Calculated properties

Li3AlSiO4(CO3) (space group P-1); HSE; calculated least direct gap: 7.40 eV; density: 2.66 g/cm³
V2O5 (space group Cm); HSE; calculated least direct gap: 1.75 eV [measured: V2O5 (Pmmn): smallest direct gap 2.3 eV (powder, diffuse reflectance)]
MgCo2Be8Si (space group R3m); r²SCAN; calculated least direct gap: 0.64 eV
Cu3AsS4 (space group I-42m); HSE; calculated least direct gap: 0.87 eV [measured: band gap 1.2 eV]
PdGeS3 (space group C2/m); HSE; calculated least direct gap: 2.42 eV
Mg7NiMn6O14 (space group R-3); r2SCAN+U; calculated least direct gap: 2.91 eV
LaCuSeS (space group Pmmn); HSE; calculated least direct gap: 0.30 eV; calculated band gap with spin-orbit coupling: 0.22 eV
BaAu3GaS4 (space group P21/c); r²SCAN; calculated least direct gap: 2.44 eV
SrTcO3 (space group Pnma); HSE; calculated least direct gap: 2.72 eV; density: 6.32 g/cm³
FeTa2WO6F6 (space group R-3); r2SCAN+U+rVV10; calculated least direct gap: 0.94 eV
CsNdTe4 (space group P4/nbm); HSE (remark: 4f levels left out); calculated least direct gap: 1.51 eV; calculated band gap with spin-orbit coupling: 0.75 eV
Na3SrCrW2ReO12 (space group P2/c); r2SCAN+U; calculated least direct gap: 1.01 eV